Simulation summary

| formula | space group | system | theory | result | lab value |
|---|---|---|---|---|---|
| Co2IrAl3 | #164 | - | MACE-MPA-0 (machine-learned potential) | V/N 12.4 Å³ per atom | - |
| β-Si3N4 | - | (0001)-oriented surface, d_slab = 7.3 Å | SevenNet-0 (machine-learned potential) | surface energy per unit area 2.65 J m-2 | Si3N4 (phase not stated): mean surface energy = 1.8 J/m² (powder, clean, not oxidised) |
| PtNiGe2 | #14 | (010)-oriented surface, d_slab = 5.9 Å | PBE | electron work function 4.73 eV | - |
| Si2N2O | - | slab model of the (010) surface, thickness of about 8 Å, with substitution of the outermost N by P | PBEsol | average nearest-neighbour interatomic distance 1.707 Å; thickness t measured between outermost atomic centres 8.384 Å; minimum distance d_min from a substitution site to any atom in the rest of the slab 2.077 Å | - |
| Pb5Zr3Ti2O15 | Cm | Al substituting for Pb (site 3 of 5), 1 in 5 | PW91 | total spin moment per cell 1 μB; highest spin moment of any atom 0.620 μB | - |
| MnP | #62 | - | PBEsol | unit-cell edge length a 5.142 Å; b lattice parameter 3.072 Å; cell length c 5.796 Å | a = 5.251, b = 3.167, c = 5.91 Å (single crystal, 298 K, single-crystal X-ray diffraction, on the paper's own axes) |
| CrB-type BaPb | #63 | (001)-oriented surface, d_slab = 7.2 Å | AM05 | electron work function 2.14 eV | - |
| Zn3SSeTe | #156 | (11-20)-oriented surface, d_slab = 6.1 Å | PBE | average nearest-neighbour interatomic distance 2.402 Å; film thickness (nucleus to nucleus) 4.811 Å; minimum atomic pair distance r_min 2.282 Å | - |
| Sb3GaSe4Te2 | Cm | - | r2SCAN+D3(BJ) | unit-cell edge length a 19.47 Å; b lattice parameter 4.031 Å; cell length c 7.165 Å; density 5.976 g/cm^3; average nearest-neighbour interatomic distance 2.729 Å; angle β between the conventional lattice vectors a and c 96.22 degrees | - |
| Ag3As | #194 | (0001)-oriented surface, d_slab = 4.8 Å | PBE | electron work function 4.39 eV | - |
| HfGeO4 | Cmmm | (010) surface, 13.4 Å film | PBEsol | VBM depth below vacuum 7.45 eV | - |
| CuPt-ordered InAs0.5Sb0.5 | #160 | (11-20)-oriented surface, d_slab = 6.7 Å | RPBE | VBM depth below vacuum 4.58 eV | - |